First-principles data

Within PBE+D3(BJ), V2Mo2O11 (R-3m) (-1.5% uniaxial strain along [0001]) is found to have a calculated minimum direct band gap of 0.752 eV.
Within Tersoff (force field), R8 Ge (R-3, #148) ((0001) in-plane biaxial strain of +2.4%) (remark: doubtful: it relaxed to a cell whose proportions differ from the given one's by over 8%) is found to have a strain-induced change in total energy of 11.92 meV per atom and an average of the two in-plane principal stresses (tension taken as positive) of 3.685 GPa.
NiSnCl6 (R3) was studied in LDA, where its net magnetization equals 0.2 μB/atom.
Within HSE06, Al1 As3 P1 Sb3 (Pm, #6) (constrained to the In3AlPAs3 lattice) is found to have a calculated energy band gap of 0.0 eV.
Within PET-OMAD-S (machine-learned potential), As1 Hg1 N1 Sn1 (R3m, #160) is found to have a V/N of 21 Å^3/atom.
S6 Se2 Sn3 Ti1 (Cm, #8) was studied in PET-MAD-S 1.6+D3(BJ) (machine-learned potential), where its V/N equals 23 Å^3/atom.
Within PW91, Ge3SiO8 (Immm) is found to have a calculated minimum direct band gap of 2.306 eV.
Within SevenNet-0 (machine-learned potential), C1 Cr4 N3 (Cmmm, #65) (remark: doubtful: it relaxed to a cell whose proportions differ from the given one's by over 8%) is found to have a formation enthalpy of -0.4 eV/atom.
Within PET-MAD-S 1.6 (machine-learned potential), In1 N3 Sc2 (C2/m, #12) (C2/m chemical order, 44% hetero-pairs) is found to have a V/N of 12 Å^3/atom.
Li4Zr2SiGeO10 (P-4m2) was studied in MACE-MPA-0 (machine-learned potential), where its V/N equals 12 Å^3/atom.
Li1 Mn1 O4 Y1 (Pnma, #62) was studied in r2SCAN, where its net magnetization equals 0.4 μB/atom.
AuSbS2 (C2/c) was studied in PBE, where its conduction-band effective mass equals 0.55 m_e.
Within LDA, Fe2CoPt (Cmcm) (+4.5% shear strain between [010] and [100]) is found to have a net magnetization of 1.8 μB/atom.
Within PBEsol, Cd1 Cs1 K1 Se2 (P-4m2, #115) is found to have a hole conductivity effective mass (directional harmonic mean) of 1.127 m_e, a G_Hill of 8.61 GPa, a VRH Young's modulus of 23.31 GPa, an elastic constant C11 of 36.10 GPa and an elastic constant C12 of 20.11 GPa.
2H-SiC (P63mc) was studied in HSE06, where its calculated minimum direct band gap equals 5.019 eV. Experiment gives SiC (cubic, F-43m) a smallest direct gap of 6.0 eV (300 K).
Within r2SCAN, rhombohedral LaAlO3 (R-3c) is found to have a total-energy difference E − E_Pm-3m of -2.78 meV per atom.
ordered LaTa0.5Nb0.5N2 (P-6m2, #187) was studied in PET-OMat-S (machine-learned potential), where its formation enthalpy equals -1.2 eV/atom.
Within PET-OMAD-S (machine-learned potential), ordered In0.875Ga0.125P0.5As0.5 (Pmm2, #25) is found to have a formation enthalpy of -0.2 eV/atom.
Sr2ZrPbO6 (P4/mmm) was studied in r2SCAN, where its conduction-band effective mass equals 0.24 m_e.
Fe1 Mn1 (Pm-3m, #221) (under 10 GPa pressure) was studied in MEAM (force field), where its V/N equals 11 Å^3/atom.
Within PBE, O3 Sn1 Sr1 (P63mc, #186) is found to have a conduction-band effective mass of 0.38 m_e.
Heusler TaRu2Al (Fm-3m, #225) was studied in LDA (remark: doubtful), where its DOS within ~0.2 eV of EF equals 0.041 states/eV per atom.
Within r2SCAN, rhombohedral perovskite CsGeI3 is found to have a V/N of 44 Å^3/atom. Measurements on it find a volume of 42.79 Å³/atom (293 K, diffraction).
Within PBE, BiSbO4 (P-4m2) is found to have a DOS within ~0.2 eV of EF of 0.251 states/eV per atom.